Computed values

- tin carbide SnC$_{7}$ (Cm): GFN1-xTB (tight binding) (remark: doubtful: it relaxed to a cell whose proportions differ from the given one's by over 8%) density of states within about 0.2 eV of the Fermi energy 0.270 states/eV per atom, polycrystalline shear modulus in the Voigt-Reuss-Hill approximation 77.95 GPa, Hill-averaged Young's modulus 197.6 GPa, Poisson's ratio (Voigt–Reuss–Hill average) 0.268, longitudinal wave speed c$_{L}$ in a polycrystal 7.276 km s⁻¹, v$_{t}$ (polycrystal) 4.098 km s⁻¹
- Fe$_{3}$Co$_{3}$Ni$_{2}$ intermetallic (Pmmm): r2SCAN meta-GGA density of states within about 0.2 eV of the Fermi energy 0.720 states/eV per atom, spin polarization near the Fermi level -61.26 %, largest on-site spin moment 2.854 μB
- indium sodium oxide InNaO (P4/mmm), (001)-plane biaxial strain: +2%, cell clamped out of plane: DFT (PBE) density of states within about 0.2 eV of the Fermi energy 0.217 states/eV per atom, Fermi-surface average of v$_{F}$ 5.681 10⁵ m/s
- BaInBi intermetallic (P6$_{3}$/mmc): DFT (PBEsol) (remark: doubtful) density of states within about 0.2 eV of the Fermi energy 0.728 states/eV per atom
- CoPdO$_{2}$ delafossite: DFT-LDA (remark: doubtful) density of states within about 0.2 eV of the Fermi energy 0.177 states/eV per atom, Fermi-surface average of v$_{F}$ 4.734 10⁵ m/s
- ordered Ba$_{0.5}$Sr$_{0.5}$MoO$_{3}$ (P4/mmm), -2.4% isotropic strain within the (001) plane: DFT (PBEsol) density of states within about 0.2 eV of the Fermi energy 0.334 states/eV per atom, direction-averaged in-plane stress σ$_{ip}$ (positive for tension) -12.48 GPa
- platinum palladium nickel silicide PtPdNi$_{2}$Si$_{4}$ (Pm), +1% isotropic strain within the (010) plane: PW91 density of states within about 0.2 eV of the Fermi energy 0.350 states/eV per atom, strain energy per atom 1.541 meV atom⁻¹, direction-averaged in-plane stress σ$_{ip}$ (positive for tension) 1.718 GPa
- PdNi3Ge2Si2 (Pm), +1% biaxial strain in the (001) plane: DFT (PBE) density of states within about 0.2 eV of the Fermi energy 0.332 states/eV per atom, strain energy per atom 1.380 meV atom⁻¹, direction-averaged in-plane stress σ$_{ip}$ (positive for tension) 1.747 GPa
- titanium gallium arsenide Ti$_{6}$GaAs (P-6m2), -2% isotropic strain within the (0001) plane: DFT-LDA density of states within about 0.2 eV of the Fermi energy 0.916 states/eV per atom
- L10 NiPt (P4/mmm): r2SCAN meta-GGA density of states within about 0.2 eV of the Fermi energy 1.046 states/eV per atom, spin polarization near the Fermi level -64.78 %, largest on-site spin moment 1.013 μB [expt.: Ni0.5Pt0.5 (alloy, Fm-3m): ordered moment 0.28 μB (for Ni, magnetic diffuse neutron scattering)]
- TiCu intermetallic (P-6m2), P = 2.5 GPa: SCAN density of states within about 0.2 eV of the Fermi energy 0.988 states/eV per atom, Fermi-surface average of v$_{F}$ 3.173 10⁵ m/s
- Ti3Hg (Pm-3m): RPBE density of states within about 0.2 eV of the Fermi energy 1.345 states/eV per atom, Fermi-surface average of v$_{F}$ 2.016 10⁵ m/s
- cubic VN: LDA+SOC density of states within about 0.2 eV of the Fermi energy 0.820 states/eV per atom, Fermi-surface average of v$_{F}$ 4.497 10⁵ m/s
- Ti3Pd3GeSi2 (P-62m): DFT-LDA density of states within about 0.2 eV of the Fermi energy 0.530 states/eV per atom
- L10 NiZn (P4/mmm), +1% uniaxial strain along [110]: DFT (PBE) density of states within about 0.2 eV of the Fermi energy 0.314 states/eV per atom, strain energy per atom 0.378 meV atom⁻¹, uniaxial stress σ (positive in tension) 1.003 GPa
- HfTaNb2N4 (P2/m), at 10 GPa: DFT (PBEsol) density of states within about 0.2 eV of the Fermi energy 0.379 states/eV per atom
- zirconium molybdenum nitride Zr$_{3}$Mo$_{2}$N$_{5}$ (R-3m): WC density of states within about 0.2 eV of the Fermi energy 0.493 states/eV per atom
- bismuth ruthenium aluminum oxide Bi$_{2}$RuAlO$_{6}$ (P4/mmm), P = 8 GPa: DFT (PBE) density of states within about 0.2 eV of the Fermi energy 0.328 states/eV per atom, spin polarization near the Fermi level -15.02 %, largest on-site spin moment 0.543 μB
- Sr3Fe2O5 (Immm), +1% biaxial strain in the (001) plane, other dimensions held: DFT-LDA density of states within about 0.2 eV of the Fermi energy 0.503 states/eV per atom, spin polarization near the Fermi level -71.28 %, largest on-site spin moment 2.341 μB [expt.: unstrained Sr3Fe2O5 (Immm): ordered moment 2.76 μB (for Fe, 1.4 K, neutron powder diffraction)]
- TaVRe intermetallic (Imma): r2SCAN meta-GGA density of states within about 0.2 eV of the Fermi energy 0.771 states/eV per atom
- delta-TiH$_{2}$: r2SCAN meta-GGA density of states within about 0.2 eV of the Fermi energy 0.550 states/eV per atom, Fermi-surface average of v$_{F}$ 1.984 10⁵ m/s
- InBNSb (R3m): r2SCAN meta-GGA density of states within about 0.2 eV of the Fermi energy 0.110 states/eV per atom
- tin germanide SnGe$_{5}$ (P3m1): TPSS density of states within about 0.2 eV of the Fermi energy 0.056 states/eV per atom
- TiRuAs (P-62m), at 2 GPa: DFT (PBEsol) density of states within about 0.2 eV of the Fermi energy 0.762 states/eV per atom
- NaAuH2O2 (Pm), at 4 GPa: DFT (PBEsol) density of states within about 0.2 eV of the Fermi energy 0.116 states/eV per atom
- gallium antimonide GaSb (P4/mmm): optB88-vdW density of states within about 0.2 eV of the Fermi energy 0.558 states/eV per atom
- PdAl intermetallic (Pm-3m), in the PdIn lattice: r2SCAN meta-GGA density of states within about 0.2 eV of the Fermi energy 0.347 states/eV per atom, Fermi-surface average of v$_{F}$ 9.812 10⁵ m/s, polycrystalline shear modulus in the Voigt-Reuss-Hill approximation 23.92 GPa, Hill-averaged Young's modulus 62.06 GPa, elastic modulus C$_{11}$ 70.90 GPa, elastic modulus C$_{12}$ 41.06 GPa
- niobium rhenium sulfide NbReS$_{4}$ (P-6m2): rVV10 density of states within about 0.2 eV of the Fermi energy 0.733 states/eV per atom, spin polarization near the Fermi level 7.32 %, largest on-site spin moment 0.206 μB
- VMn2Sn (Fm-3m): DFT (PBE) (remark: doubtful) density of states within about 0.2 eV of the Fermi energy 0.622 states/eV per atom, Fermi-surface average of v$_{F}$ 2.265 10⁵ m/s, spin polarization near the Fermi level -91.12 %, largest on-site spin moment 0.840 μB
- B$_{2}$NSb (P3m1): DFT-LDA density of states within about 0.2 eV of the Fermi energy 0.244 states/eV per atom, Fermi-surface average of v$_{F}$ 4.237 10⁵ m/s
- PdCu$_{4}$Al$_{4}$Sn intermetallic (Cm): DFT (PBE) (remark: doubtful: the k-mesh, or the interpolation on it, may be too coarse) density of states within about 0.2 eV of the Fermi energy 0.232 states/eV per atom
- ordered Cs$_{0.5}$K$_{0.5}$Fe$_{2}$As$_{2}$ (Cmmm): RPBE density of states within about 0.2 eV of the Fermi energy 0.786 states/eV per atom, spin polarization near the Fermi level -66.87 %, largest on-site spin moment 0.962 μB